Simulation summary

LAK predicts that a neutral Si vacancy (site 1 of 2) in Sn3GeSi2N8 (space group Pm) (28-atom cell) (remark: doubtful: the moment doesn't fit the electron count, so bands are partly filled on this k-mesh) has a net spin moment of the cell of 3.499 μB and a largest spin moment on one atom of 0.847 μB.

MACE-MPA-0 (machine-learned potential) predicts that Ti3Co3Si2Ge (space group P-6) has a transverse speed of sound in a polycrystal of 3.464 km/s and an elastic Debye temperature of 488.5 K.

r²SCAN predicts that a neutral H interstitial defect in Ruddlesden–Popper Sr$_3$Ir$_2$O$_7$ (space group Ccce, no. 68) (48-atom cell) has a largest shift of a host atom of 0.597 Å.

GGA-PBEsol predicts that Si incorporated on the As sublattice (next to 3 Hf and 6 Ru) in Hf$_3$Ru$_3$As$_2$P (space group P3, no. 143) (1 in 6) has a density of states within about 0.4 eV of the Fermi level of 0.491 states/eV per atom.

PBE+D3 predicts that O incorporated on the N sublattice (site 3 of 8) in ordered Ge$_{0.5}$Si$_{2.5}$N$_4$ (space group Pm, no. 6) (1 in 16) (remark: doubtful) has a net spin moment of the cell of 0.500 μB and a largest spin moment on one atom of 0.071 μB.

HSE06+D3(BJ) predicts that Al substituting for Ge in Ge3SiO8 (space group R-3) (1 in 6) (remark: doubtful: the moment doesn't fit the electron count, so bands are partly filled on this k-mesh) has a calculated widest gap near the Fermi level of 3.616 eV, a calculated gap between filled and empty levels of 0.000 eV, a net spin moment of the cell of 0.502 μB and a largest spin moment on one atom of 0.046 μB.

GGA-PBEsol gives a (11-20)-oriented surface of LiCdO$_2$ (space group R-3m, no. 166) (8.0 Å film) a surface energy of 0.96 J/m2.

GGA-PBEsol gives a (100)-oriented surface of Co$_2$Pt$_3$Ni (space group C2/m, no. 12) (13.1 Å film) a surface energy of 2.08 J/m2.

r²SCAN predicts that a neutral C vacancy in Nb2C (space group P-3m1) (under -1% of biaxial strain in the (0001) plane, 27-atom cell) has a density of states within about 0.4 eV of the Fermi level of 0.550 states/eV per atom.

GGA-PBEsol predicts that neutral Ga on the P site (next to 4 Al) in ordered Ga$_{0.2}$Al$_{0.8}$P (space group Imm2, no. 44) (30-atom cell) (remark: doubtful: the moment doesn't fit the electron count, so bands are partly filled on this k-mesh) has a net spin moment of the cell of 1.558 μB and a largest spin moment on one atom of 0.274 μB.

WC gives the (11-20) surface of Be3ZnS2Se2 (space group R3m) (9.0 Å film) an ionization potential of 5.86 eV.

r²SCAN gives a (11-20)-oriented surface of ordered Sc$_{0.5}$In$_{0.5}$N (space group R-3m, no. 166) (9.9 Å film) a calculated band gap of 0.64 eV.

GGA-PBEsol gives Zr$_3$Si$_3$N$_8$ (space group Pm, no. 6) a formation energy of -1.18 eV/atom.

Experimentally, ScN (Fm-3m) has a bulk modulus of 221 GPa (powder, synchrotron XRD in a diamond anvil cell to 53.9 GPa). GGA-PBEsol predicts that rock-salt ScN (space group Fm-3m, no. 225) has a bulk modulus of 207 GPa.

GGA-PBEsol predicts that the neutral O vacancy (site 1 of 2) in trirutile-type MgTa$_2$O$_6$ (36-atom cell, from the pure elements) has a formation energy of 6.61 eV.

PBE0@PBE predicts that Hg$_2$ZnTe$_3$ (space group C2, no. 5) has a calculated widest gap near the Fermi level of 1.802 eV and a calculated gap between filled and empty levels of 1.802 eV.

GGA-PBEsol gives In incorporated on the Mg sublattice in ordered Mg$_{0.5}$Zn$_{0.5}$Sn$_{0.5}$Ge$_{0.5}$O$_3$ (space group R3, no. 146) (1 in 4) a lattice constant a of 5.190 Å, a lattice constant c of 14.00 Å, a mean distance from the doped site to its 6 nearest neighbours of 2.183 Å and a change in volume per atom of 3.038 %.

GGA-PBEsol predicts that TiSe$_2$O$_6$ (space group P2$_1$/c, no. 14) has a mean distance from Ti to its 6 nearest neighbours of 1.949 Å.

PBE+D3 predicts that the (100) surface of AlB2N2P (space group Imm2) (5.1 Å film) (remark: doubtful: it includes the strain energy of another functional's geometry) has a surface energy of 1.42 J/m2.

r²SCAN gives a (10-11)-oriented surface of PdNi$_4$ (space group R-3m, no. 166) (4.5 Å film) (remark: doubtful: it includes the strain energy of another functional's geometry) a surface energy of 2.12 J/m2.

SevenNet-0+D3(BJ) (machine-learned potential) gives RbAuI3 (space group C2/m) a formation energy of -0.94 eV/atom.

GGA-PBE gives the neutral Cu vacancy (site 2 of 4) in Cu$_6$AlSn (space group Pmm2, no. 25) (32-atom cell, from the pure elements) (remark: doubtful: it includes the strain energy of another functional's geometry) a formation energy of 0.64 eV.

GGA-PBE predicts that La$_2$YLuO$_6$ (space group P3m1, no. 156) (remark: without LO-TO splitting) has a highest zone-center phonon of 550 cm-1.

r²SCAN+D3(BJ) predicts that a (010) film of Si2N2O (about 8 Å thick, with Sb for the outermost N) has an electron affinity of 2.67 eV.